Compound	Symmetry	experimental value	Functional	Result
TaPtGa	P63/mmc	-	PET-OMat-S (machine-learned potential)	modulus of rigidity (Hill average) 62.82 GPa; modulus of elasticity (Hill average) 170.0 GPa; elastic modulus C11 317.1 GPa; elastic modulus C12 156.0 GPa; elastic modulus C13 139.2 GPa; elastic modulus C33 248.8 GPa
rutile-type H2Mg	-	-	PET-OMAD-S (machine-learned potential)	modulus of rigidity (Hill average) 28.68 GPa; modulus of elasticity (Hill average) 72.99 GPa; elastic modulus C11 68.14 GPa; elastic modulus C12 47.52 GPa; elastic modulus C13 33.28 GPa; elastic modulus C33 124.4 GPa
BaCa4O5	C2/m	-	SevenNet-0 (machine-learned potential)	modulus of rigidity (Hill average) 52.17 GPa; modulus of elasticity (Hill average) 129.8 GPa; highest zone-center phonon frequency of the computed cell 442.8 cm-1; Voigt-Reuss-Hill Poisson ratio ν_VRH 0.244; isotropic aggregate VP 6.224 km/s; polycrystalline shear wave velocity 3.620 km/s
Te	C2, #5	Te (P3121): Young's modulus 41 GPa, longitudinal speed of sound 2610 m/s, Debye temperature 152 K (calorimetric, low-temperature limit); Te (P3221): transverse speed of sound 1.41 km/s (polycrystal, 98% dense, ultrasonic pulse-echo); Te (hexagonal, P3121): Poisson's ratio 0.33; Te (trigonal, P3121): shear modulus 16 GPa	PET-OMAD-S (machine-learned potential)	modulus of rigidity (Hill average) 27.01 GPa; modulus of elasticity (Hill average) 63.72 GPa; Voigt-Reuss-Hill Poisson ratio ν_VRH 0.179; isotropic aggregate VP 3.222 km/s; polycrystalline shear wave velocity 2.014 km/s; Debye temperature ΘD from the average sound velocity 208.4 K
CdPb3Te4	Pmm2	-	PBEsol	modulus of rigidity (Hill average) 21.87 GPa; modulus of elasticity (Hill average) 55.26 GPa; Voigt-Reuss-Hill Poisson ratio ν_VRH 0.264; isotropic aggregate VP 2.915 km/s; polycrystalline shear wave velocity 1.651 km/s; Debye temperature ΘD from the average sound velocity 171.8 K
BiSiTe3	R-3, #148	-	PET-OMat-S+D3(BJ) (machine-learned potential)	modulus of rigidity (Hill average) 13.64 GPa; modulus of elasticity (Hill average) 34.72 GPa; elastic modulus C11 59.38 GPa; elastic modulus C12 18.69 GPa; elastic modulus C13 16.67 GPa; elastic modulus C33 25.95 GPa
scheelite-type YAsO4	I41/a	-	MACE-MPA-0 (machine-learned potential)	modulus of rigidity (Hill average) 62.30 GPa; modulus of elasticity (Hill average) 163.2 GPa; elastic modulus C11 242.6 GPa; elastic modulus C12 115.0 GPa; elastic modulus C13 94.79 GPa; elastic modulus C33 204.4 GPa
Rb2NaZnF6	Fm-3m	-	PET-MAD-S 1.6 (machine-learned potential)	modulus of rigidity (Hill average) 22.89 GPa; modulus of elasticity (Hill average) 58.63 GPa; Voigt-Reuss-Hill Poisson ratio ν_VRH 0.281; isotropic aggregate VP 4.236 km/s; polycrystalline shear wave velocity 2.340 km/s; Debye temperature ΘD from the average sound velocity 316.0 K
YCuAg	C2/m	-	MACE-MPA-0 (machine-learned potential)	modulus of rigidity (Hill average) 24.34 GPa; modulus of elasticity (Hill average) 65.92 GPa; Voigt-Reuss-Hill Poisson ratio ν_VRH 0.354; isotropic aggregate VP 3.891 km/s; polycrystalline shear wave velocity 1.849 km/s; Debye temperature ΘD from the average sound velocity 227.2 K
In3S5Sc2TeY	Cm, #8	-	MACE-MPA-0 (machine-learned potential)	modulus of rigidity (Hill average) 10.81 GPa; modulus of elasticity (Hill average) 24.90 GPa; highest zone-center phonon frequency of the computed cell 310.5 cm-1; Voigt-Reuss-Hill Poisson ratio ν_VRH 0.152; isotropic aggregate VP 2.511 km/s; polycrystalline shear wave velocity 1.609 km/s
geikielite (MgTiO3)	R-3	-	r2SCAN	modulus of rigidity (Hill average) 97.23 GPa; modulus of elasticity (Hill average) 247.8 GPa; elastic modulus C11 349.1 GPa; elastic modulus C12 147.5 GPa; elastic modulus C13 95.68 GPa; elastic modulus C33 289.6 GPa
Pt3B2 (platinum boride)	R-3c, #167	-	PET-OMAD-S (machine-learned potential)	modulus of rigidity (Hill average) 83.47 GPa; modulus of elasticity (Hill average) 225.9 GPa; elastic modulus C11 365.2 GPa; elastic modulus C12 216.3 GPa; elastic modulus C13 218.5 GPa; elastic modulus C33 289.8 GPa